When As1 Ba2 Bi1 Cd2 F2 [No. 99] (biaxially strained by -0.5% in the (001) plane) is calculated with DFT (PBE), the length of lattice vector a is 4.553 Å, the c-axis lattice parameter is 9.918 Å, the ρ<sub>calc</sub> is 6.634 g/cm^3, the ⟨d<sub>NN</sub>⟩ is 2.783 Å, the smallest first-neighbour distance of bismuth is 3.001 Å and the maximum first-shell bond length around bismuth is 3.001 Å. When hcp palladium is calculated with DFT (PBE), the wavenumber of the lowest-lying optical phonon at the Brillouin zone centre (negative if imaginary) is 70.76 cm⁻¹. When hexagonal MnPtGa [No. 194] is calculated with DFT (PBE), the electronic DOS in a window of about ±0.2 eV centered on the Fermi energy is 0.604 states/eV per atom, the spin polarization near the Fermi level is -32.62 % and the largest single-site spin moment (m<sub>max</sub>) is 3.612 Bohr magnetons. We ran DFT (r2SCAN) on Ba1 Fe2 Hf1 O6 [No. 123] and found that its electronic DOS in a window of about ±0.2 eV centered on the Fermi energy is 0.432 states/eV per atom, its spin polarization near the Fermi level is -60.71 % and its largest single-site spin moment (m<sub>max</sub>) is 3.534 Bohr magnetons. We ran PET-OMat-S (machine-learned potential) on Hg1 Pb4 S4 Se1 [No. 8] (remark: without LO-TO splitting) and found that its maximum zone-center phonon frequency (no LO-TO splitting) is 294 cm⁻¹. When ordered Si<sub>0.375</sub>Ge<sub>0.625</sub> [No. 215] (biaxially strained by +1% in the (001) plane) is calculated with CHGNet 0.3.0 (machine-learned potential), the ΔE vs. the undeformed cell is 0.259 meV atom⁻¹ and the ⟨σ<sub>∥</sub>⟩ (tension positive) is 0.227 GPa. When rhombohedral Ba<sub>2</sub>BiTaO<sub>6</sub> is calculated with DFT (PBEsol), the length of lattice vector a is 6.088 Å, the c-axis lattice parameter is 14.65 Å, the ρ<sub>calc</sub> is 8.058 g/cm^3, the ⟨d<sub>NN</sub>⟩ is 2.174 Å, the smallest first-neighbour distance of oxygen is 1.996 Å and the maximum first-shell bond length around oxygen is 1.996 Å. We ran DFT (PBE) on h-TiAl<sub>2</sub> (-1% uniaxial deformation along [010]) and found that its mean atomic volume is 15.9 Å^3/atom. In the lab, unstrained TiAl2 (Cmmm) shows a volume of 16.09 Å³/atom (diffraction). When Al2 B3 N6 Sc1 [No. 38] (constrained to the GaAl<sub>2</sub>B<sub>3</sub>N<sub>6</sub> lattice) is calculated with DFT (LDA), the theoretical direct band gap is 2.113 eV. When WS2 [P63/mmc] (+3% uniaxial strain along [11-20]) is calculated with DFT (PBE) (remark: doubtful: it includes the strain energy of another functional's geometry), the ΔE vs. the undeformed cell is 3.044 meV atom⁻¹. We ran SCAN on Hf2 Mo3 N5 [No. 139] and found that its electronic DOS in a window of about ±0.2 eV centered on the Fermi energy is 0.454 states/eV per atom. When Co1 Fe2 Ni1 Pd2 [No. 38] is calculated with DFT (PBE), the mean atomic volume is 12.9 Å^3/atom. We ran DFT (r2SCAN) on BST 50/50 [No. 225] (biaxially strained by +1.5% in the (001) plane) and found that its mean atomic volume is 12.6 Å^3/atom. When lanthanum orthoniobate [No. 115] is calculated with PET-OMAD-S (machine-learned potential) (remark: without LO-TO splitting), the maximum zone-center phonon frequency (no LO-TO splitting) is 609 cm⁻¹. In experiments on LaNbO4 (monoclinic fergusonite, C2/c), the highest zone-centre phonon is 803.4 cm⁻¹ (powder, 300 K, Raman spectroscopy). When BaAl2PbO6 [P4/mmm] (at 1.5 GPa) is calculated with DFT (PBEsol), the mean atomic volume is 11.0 Å^3/atom. When Cl2 Ge1 Sb2 Si1 [No. 25] is calculated with PBE+D3(BJ), the mean atomic volume is 29.0 Å^3/atom. When tantalum(V) oxide [No. 65] is calculated with DFT (PBE), the ΔE relative to Pmm2 is -43.19 meV atom⁻¹. We ran GW (G₀W₀@LDA) on ordered Zr<sub>0.5</sub>Ti<sub>0.5</sub>O<sub>2</sub> [No. 115] (P = 4 GPa) and found that its theoretical direct band gap is 3.950 eV. In the lab, Zr0.5Ti0.5O2 (alloy, Pbcn) at ambient pressure shows a band gap of 3.65 eV (diffuse reflectance at room temperature). We ran DFT (LDA) on a nanosheet of Bi1 I6 Sb1 (+1% uniaxial strain along the shortest lattice vector) and found that its hole effective mass (harmonic mean over directions) is 1.403 mₑ, its ΔE vs. the undeformed cell is 0.271 meV atom⁻¹ and its uniaxial stress (tension positive) is 0.144 N/m. We ran revPBE on Ag1 Au2 [No. 71] (biaxially strained by -3% in the (001) plane) and found that its electronic DOS in a window of about ±0.2 eV centered on the Fermi energy is 0.274 states/eV per atom and its average v<sub>F</sub> is 11.97 10⁵ m/s. We ran DFT (r2SCAN) on Y3Ni13B2 [P6/mmm] (at 3 GPa) and found that its magnetic moment is 0.09 μB/atom. In experiments on Y3Ni13B2 (phase not stated) at ambient pressure, the saturation moment per atom is 0.0139 μB (5 K, in 5 T, weak ferromagnetism). We ran MACE-MPA-0 (machine-learned potential) on O6 Pb1 Sc2 Sn1 [No. 146] and found that its c<sub>44</sub> is 50.73 GPa, its Poisson's ratio (Hill) is 0.325, its polycrystalline longitudinal sound velocity is 5.789 km s⁻¹, its speed of sound (shear waves, polycrystal) is 2.951 km s⁻¹ and its Debye temperature from elastic constants is 413.6 K. We ran PET-MAD-S 1.6 (machine-learned potential) on Cl2 F4 Na2 W1 [No. 123] (remark: doubtful: it relaxed to a cell whose proportions differ from the given one's by over 8%) and found that its wavenumber of the lowest-lying optical phonon at the Brillouin zone centre (negative if imaginary) is -30.75 cm⁻¹. When ordered Cs<sub>0.5</sub>K<sub>0.5</sub>Au [No. 123] is calculated with DFT (PBE), the B<sub>0</sub> is 13 GPa. When Al4 C5 Hf1 Nb1 [No. 160] (constrained to the Al<sub>4</sub>HfZrC<sub>5</sub> lattice) is calculated with DFT (PBEsol), the theoretical E<sub>g</sub> is 0.00 eV. We ran DFT (PBE) on C3 Si2 Ti1 [No. 119] and found that its B<sub>0</sub> is 191 GPa. When Ca1 O6 Sr1 Ti2 [No. 99] (+3% biaxial strain in (001), no Poisson relaxation) is calculated with DFT (PBE), the theoretical E<sub>g</sub> is 1.73 eV. When Co2Al5 [P63/mmc] (+1.5% biaxial strain in the (0001) plane) is calculated with DFT (PBEsol), the electronic DOS in a window of about ±0.4 eV centered on the Fermi energy is 0.301 states/eV per atom, the ΔE vs. the undeformed cell is 5.579 meV atom⁻¹ and the ⟨σ<sub>∥</sub>⟩ (tension positive) is 4.284 GPa. We ran DFT (LDA) on Br1 Ga2 Sb1 [No. 187] and found that its mean atomic volume is 28.0 Å^3/atom. We ran r²SCAN+rVV10 on bcc Fe [Im-3m] and found that its magnetic moment is 2.62 μB/atom. Experiment gives it a saturation moment per atom of 2.216 μB (extrapolated to 0 K). We ran DFT (PBE) on Hg1 La1 Ni1 Si1 [No. 65] (biaxially strained by +2% in the (001) plane) and found that its electronic DOS in a window of about ±0.2 eV centered on the Fermi energy is 0.704 states/eV per atom, its ΔE vs. the undeformed cell is 7.254 meV atom⁻¹ and its ⟨σ<sub>∥</sub>⟩ (tension positive) is 2.674 GPa. We ran DFT (PBE) on Ba1 F6 Ga1 Li1 [No. 149] and found that its shear modulus (VRH average) is 22.01 GPa, its modulus of elasticity (Hill average) is 57.53 GPa, its c<sub>11</sub> is 77.49 GPa, its c<sub>12</sub> is 32.57 GPa and its c<sub>13</sub> is 36.19 GPa.